Simulation summary

formula & space group & system & functional & remark & result & experiment \\
\hline
ordered W₀.₈₇₅Mo₀.₁₂₅ & P4̄m2, #115 & -0.8% uniaxial strain along [001] & PET-OMAD-S (machine-learned potential) & - & strain energy 1.364 meV per atom; uniaxial stress (tension positive) -3.513 GPa & - \\
Sr2AlTaO6 & P4/mmm & - & HSE06 & - & theoretical electronic band gap 2.35 eV & - \\
TaSbO₅ & Cmmm, #65 & at 10 GPa & PBE & - & maximum first-shell bond length around tantalum 1.905 Å; change in cell volume -7.658 % & - \\
PbO & - & freestanding sheet & LDA & - & conduction band minimum below the vacuum level 2.40 eV & - \\
ordered BaHf₀.₅Zr₀.₅O₃ & P4/mmm, #123 & - & PBE & - & bulk modulus B_0 153 GPa & - \\
ordered Ge₀.₅Sn₀.₅O₂ & P321, #150 & - & MACE-MPA-0 (machine-learned potential) & - & formation energy per atom -1.59 eV per atom & - \\
hexagonal NiTe & - & - & vdW-DF-C09 & - & V/N 18.0 Å3/atom & volume 18.45 Å³/atom (diffraction) \\
CdZn₂S₂Se & I4̄m2, #119 & +2% uniaxial strain along [100] & Stillinger-Weber (force field) & - & V/N 22.8 Å3/atom & - \\
Ge₂N₂O & Cmc2₁, #36 & -1% biaxial strain in the (010) plane & PBE & - & V/N 14.1 Å3/atom & unstrained Ge2N2O (Cmc21): volume 13.68 Å³/atom (diffraction) \\
Pr2O3 & P-3m1 & - & PBEsol & - & lattice parameter a 3.780 Å; unit-cell edge length c 5.858 Å; crystallographic density D_x 7.554 g/cm3; nearest-neighbor distance averaged over all atoms 2.342 Å; closest interatomic contact involving praseodymium 2.277 Å & a = 3.851, c = 5.996 Å (hexagonal La2O3 type), density 7.07 g/cm³ (hexagonal, printed as relative density) \\
MnMo₃P₄ & P6̄m2, #187 & at 7.5 GPa & PBEsol & - & V/N 13.1 Å3/atom & - \\
GeTe & - & sheet & PBEsol & without LO-TO splitting & highest optical phonon frequency at Γ 196 1/cm & - \\
Ga5AlP5As & Cm & at 1 GPa & LDA & - & maximum first-shell bond length around arsenic 2.426 Å; change in cell volume -1.196 % & - \\
AuAlTi₂O₆ & Pmm2, #25 & at 15 GPa & PBEsol & - & V/N 10.3 Å3/atom & - \\
Ga2Al2Sb3P & P3m1 & +3% biaxial strain in the (0001) plane, other dimensions held & PBE+D3(BJ) & doubtful: it includes the strain energy of another functional's geometry & strain energy 12.68 meV per atom & - \\
SbTaSe₄ & P6̄m2, #187 & -3% biaxial strain in the (0001) plane & PBE+D3(BJ) & - & V/N 22.2 Å3/atom & - \\
Hf₂CoPd₃Si₄ & C222, #21 & - & LDA & doubtful: it includes the strain energy of another functional's geometry & formation energy per atom -0.74 eV per atom & - \\
ordered Ge₀.₇₅Sn₀.₂₅ & P3m1, #156 & - & SCAN & - & formation energy per atom 0.08 eV per atom & - \\
rutile TiO2 & P42/mnm & - & PBEsol & - & lattice parameter a 4.585 Å; unit-cell edge length c 2.938 Å; crystallographic density D_x 4.295 g/cm3; nearest-neighbor distance averaged over all atoms 1.941 Å & a = 4.584, c = 2.953 Å (rutile), density 4.1 g/cm³ (rutile, powder) \\
Cr5P4I4 & P3m1 & - & HSE06 & - & largest atomic spin magnetic moment 2.971 Bohr magnetons & - \\
PtPdTe2S2 & P2/m & - & PBEsol & - & formation energy per atom -0.36 eV per atom & - \\
SnSb₂S₂Te₂ & - & freestanding sheet, +1% biaxial strain in its plane & revPBE & doubtful: the gap is so narrow that the bands may be inverted & electron band mass 0.26 m_e & - \\
YNbO₄ & P2/c, #13 & -2% biaxial strain in the (010) plane & RPBE & - & V/N 12.6 Å3/atom & unstrained YNbO4 (C2/c): volume 12.22 Å³/atom (diffraction) \\
Ta₂VC₃ & Immm, #71 & -2.4% biaxial strain in the (100) plane & PBE & - & electronic DOS in a window of about ±0.2 eV centered on the Fermi energy 0.417 states/eV per atom & - \\
antipolar orthorhombic ZrO₂ & - & on the lattice of TiO2 & PBE & - & theoretical electronic band gap 3.48 eV & ZrO2 (phase not stated): band gap 5.8 eV (gate oxide) \\
L12 Pt₃Ga & - & - & PBEsol & - & V/N 14.7 Å3/atom & Pt3Ga (P4/mbm): volume 14.76 Å³/atom (diffraction) \\
Ag₂Cu₃NiSn₂ & Pm, #6 & - & PBE & - & electronic DOS in a window of about ±0.2 eV centered on the Fermi energy 0.374 states/eV per atom & - \\
ordered CdSe₀.₇₅S₀.₂₅ & Pm3̄m, #221 & +2% biaxial strain in the (001) plane & LDA & - & V/N 21.9 Å3/atom & - \\
beta-Si₃N₄ & - & +0.5% biaxial strain in the (0001) plane & GFN1-xTB (tight binding) & - & electron band mass 1.25 m_e & Si3N4 (amorphous): electron mass 0.5 m_e (film, approximate value) \\
ZrWC₂ & P6̄m2, #187 & - & PBEsol & - & formation energy per atom -0.15 eV per atom & - \\
Nb₃WS₄Se₄ & - & freestanding sheet, +1% uniaxial strain in its plane, at right angles to a shortest lattice vector & WC & doubtful & work function 5.60 eV & - \\
SiO₂ & Pna2₁, #33 & +0.75% shear strain between [100] and [010] & PBE & - & nearest-neighbor distance averaged over all atoms 1.626 Å; shortest Si–neighbor distance in the first coordination shell 1.626 Å; maximum first-shell bond length around silicon 1.627 Å & - \\